compound	symmetry	case	method	remark	result	experimental value
tetragonal rutile stannic oxide	-	sheared by +1.5% between the [100] and [001] axes	r2SCAN+rVV10	-	strain energy per atom 0.856 meV/atom; σ_shear 1.524 GPa	-
tetragonal Co2Ni2GePb	P4mm	-	PBEsol	-	ρ_calc 10.59 g/cc; average nearest-neighbor distance 2.386 Å; cell parameter a 3.543 Å; c-axis length 6.433 Å; mean distance d_avg of the 9 nearest atoms from the Pb site 2.616 Å	-
tetragonal ordered LaSc2In0.5Ga2.5	I4/mmm	-	PET-OMat-S (machine-learned potential)	-	formation energy from the elements -0.54 eV per atom	-
rhombohedral HgZrSe2	R3m	-	PBEsol	-	stiffness matrix element C44 0.58 GPa; ν_VRH 0.319	-
orthorhombic Ti4CN3	Pmmm	-	HSE06	-	density of states within about 0.2 eV of the Fermi energy 0.309 states/eV per atom; G_VRH 209.4 GPa; E_Hill 510.9 GPa; ν_VRH 0.220; longitudinal acoustic velocity (polycrystalline average) 10.41 km/s; aggregate shear-wave velocity VS 6.236 km/s	-
orthorhombic In2SSe2	Imm2	-	HSE06	-	calculated energy gap 1.83 eV	-
D019 WCo3	P63/mmc	-1% uniaxial strain along [0001]	LDA+SOC	-	net magnetization 0.14 Bohr magnetons per atom	-
orthorhombic InSc2YN4	Cmmm	-0.5% (001) biaxial strain	PET-OMAD-S (machine-learned potential)	-	strain energy per atom 0.737 meV/atom; mean in-plane stress σ∥ (positive = tensile) -1.944 GPa	-
trigonal AlB3P2As2	P3m1	-	HSE06	-	mean atomic volume 14.5 A^3/atom	-
tetragonal TiZrAs	I4/mmm	-	rMS-RPBEl	-	mean atomic volume 17.7 A^3/atom	-
trigonal ordered Cs0.5Rb0.5ZnSb	P-3m1	-	r²SCAN	-	calculated lowest direct band-gap energy E_dir 0.857 eV	-
trigonal CoSrO6Cl	P312	-	r²SCAN	-	calculated lowest direct band-gap energy E_dir 1.770 eV	-
NO2	Im-3	at 1 GPa	rVV10	-	wavenumber of the lowest-lying optical phonon at the Brillouin zone centre (negative if imaginary) 67.86 cm-1	-
monoclinic Zn2HgCdMg2Te6	P2	+1.2% (001) biaxial strain	r²SCAN	without LO-TO splitting	top zone-centre optical mode 258 cm-1	-
orthorhombic Sc3GeSe2	Immm	uniaxially strained by +3% along [100], zero transverse strain	MACE-MPA-0 (machine-learned potential)	without LO-TO splitting	top zone-centre optical mode 228 cm-1	-
tetragonal Zr2CO	P4/mmm	-	r²SCAN	-	wavenumber of the lowest-lying optical phonon at the Brillouin zone centre (negative if imaginary) 186.2 cm-1	-
Cs2MoF5	P4/mmm	-	PET-OMat-S (machine-learned potential)	not the ground state	mean atomic volume 24.6 A^3/atom	-
tetragonal NiCo2ScC	P4/mmm	-	r2SCAN+rVV10	-	mean atomic volume 10.9 A^3/atom	-
cubic Sc6Zn2O	Fm-3m	with the lattice vectors of Mg2Sc6O	PBEsol	without LO-TO splitting	top zone-centre optical mode 378 cm-1	-
monoclinic Nb3TiB4	Cm	-	r²SCAN	-	cell parameter a 6.570 Å; length of lattice vector b 6.268 Å; c-axis length 4.653 Å; ρ_calc 6.850 g/cc; average nearest-neighbor distance 2.124 Å; β (conventional cell) 110.7 deg	-
Hf3ZrC2N2	Cmmm	-	HSE06	-	calculated energy gap 0.00 eV	-
rhombohedral Zn5Cd2S4Se3	R3m	-	Stillinger-Weber (force field)	-	G_VRH 34.18 GPa; E_Hill 88.83 GPa; stiffness matrix element C11 120.1 GPa; stiffness matrix element C12 51.43 GPa; stiffness matrix element C13 48.12 GPa; stiffness matrix element C33 129.2 GPa	-
Co2ZnSi2	P4/mbm	-	r²SCAN	-	ρ_calc 6.951 g/cc; average nearest-neighbor distance 2.384 Å; cell parameter a 6.682 Å; c-axis length 2.562 Å; mean distance d_avg of the 14 nearest atoms from the Zn site 2.728 Å	-
TiTa2Nb3	P4/mmm	-3% uniaxial strain along [110]	OFR2	-	mean atomic volume 17.5 A^3/atom	-
rhombohedral CdLiTeI	R3m	-	PET-OMat-S+D3(BJ) (machine-learned potential)	-	K0 25 GPa	-
Ti2AuAg3	P4mm	on the lattice of Sc2AuAg3	PBEsol+SOC	-	density of states within about 0.2 eV of the Fermi energy 0.673 states/eV per atom; maximum local spin moment 0.451 Bohr magnetons; maximum on-site orbital magnetic moment (absolute value) 0.030 Bohr magnetons	-
beta-lead(IV) oxide	-	-	vdW-DF3-opt2	-	mean atomic volume 14.4 A^3/atom	volume = 13.88 Å³/atom (diffraction)
tetragonal ordered AlP0.5As0.25Sb0.25	I-4	-	PET-OMat-S (machine-learned potential)	-	stiffness matrix element C44 50.89 GPa; maximum zone-centre phonon frequency ω_max of the modelled cell 408.0 cm-1; ν_VRH 0.262; HV (empirical estimate) 5.859 GPa; longitudinal acoustic velocity (polycrystalline average) 6.104 km/s; aggregate shear-wave velocity VS 3.466 km/s	-
Ti3FeRh2	P4/mmm	-	PBEsol	-	K0 209 GPa	-
Ag3AsS4	I-42m	-	PBEsol	-	wavenumber of the lowest-lying optical phonon at the Brillouin zone centre (negative if imaginary) 12.86 cm-1	-
orthorhombic ordered AlP0.8As0.2	Imm2	-	PET-OMat-S+D3(BJ) (machine-learned potential)	-	K0 85 GPa	-
rhombohedral Al3Ga4P3Sb4	R3m	-	r²SCAN	-	formation energy from the elements -0.31 eV per atom	-